Compound  Symmetry  Case  lab value  Method  Remark  Result
tetragonal Li4WO5  I4, #79  -  -  Boltzmann equation in r2SCAN  -  ratio of coherence conductivity κ_c to total lattice thermal conductivity κ_L at 300 K (BTE with the r2SCAN functional) 13.85 %; ratio of maximum to minimum directional lattice thermal conductivity at 300 K from the Boltzmann transport equation with the r2SCAN functional 1.45; κ_lat along the lowest-conductivity axis (T = 300 K, BTE, r²SCAN) 3.57 W m⁻¹ K⁻¹; mean relative phonon linewidth at 300 K (BTE, r2SCAN) 6.32 %; avg. lattice thermal conductivity (LTC) at 300 K with the r2SCAN meta-GGA 4.1 W m⁻¹ K⁻¹
rhombohedral Ag6(TeO6)(O2)  R-3, #148  (10-11) slab  -  DFT (r2SCAN)  -  WF 5.29 eV
monoclinic Sm2(CN2)3  C2/m, #12  temperature: 300  -  Boltzmann equation in PET-OMat, on a structure that the potential relaxed and DFT didn't  -  κ_C/(κ_P + κ_C) at 300 K (phonon BTE, ML potential) 6.03 %; Γ_4ph/Γ_total of heat-carrying modes (300 K, BTE, ML potential) 11.1 %; thermal-conductivity-weighted median phonon mean free path at 300 K from the BTE with a machine-learning interatomic potential 28.4 nm; κ_lat (a axis, 300 K, MLIP-BTE) 4.97 W m⁻¹ K⁻¹; κ_L along b at 300 K (BTE, MLIP) 5.55 W m⁻¹ K⁻¹; κ_L along c at 300 K (MLIP-BTE) 8.49 W m⁻¹ K⁻¹
tetragonal SrTiN2  P4/nmm, #129  -  band gap 1.63 eV (polycrystal, optical absorption edge)  hybrid DFT (HSE06)  -  calculated energy band gap 1.94 eV
hexagonal Ba4Zn3Ga5  P-6m2, #187  -  -  DFT (r2SCAN)  the magnetic order is undecided  magnetic moment per atom 0.04 μ_B/atom
tetragonal Ba3In2O6  I4/mmm, #139  -  -  HSE06, on the structure from r2SCAN, of the electrons alone, at long wavelengths  -  HSE06-calculated refractive-index anisotropy Δn 0.053; HSE06 refractive index 1.986
tetragonal HgCd4  I4/mmm, #139  -  -  r2SCAN, for the best-conducting or the mean polarisation  -  energy of the lowest-lying plasmon mode for the most conducting or the mean polarization 8.01 eV
triclinic CuZnW2O8  P-1, #2  -  -  hybrid DFT (HSE06)  -  calculated energy band gap 3.33 eV
PbSb2O6-type CaSb2O6  P-31m  gap: G0W0, wavelength: 193, period: 100, width: 30, height: 150  -  Meep, on r2SCAN+rVV10 with the gap of G₀W₀@r2SCAN  -  wire-grid polarizer extinction ratio at 193 nm 3.0 dB; wire-grid polarizer transmittance at 193 nm 81 %
α-Mg3Bi2  P-3m1, #164  -  -  optB86b-vdW  -  mean atomic volume 28.0 A^3/atom
orthorhombic Mg2PN3  Cmc2_1, #36  -  -  perturbation theory (r2SCAN)  -  clamped-ion permittivity ε_∞ used for AMSET transport calculations 4.0
MgIrO4  P21/c  -  -  DFT (r2SCAN)  -  G 78 GPa; elastic modulus 204 GPa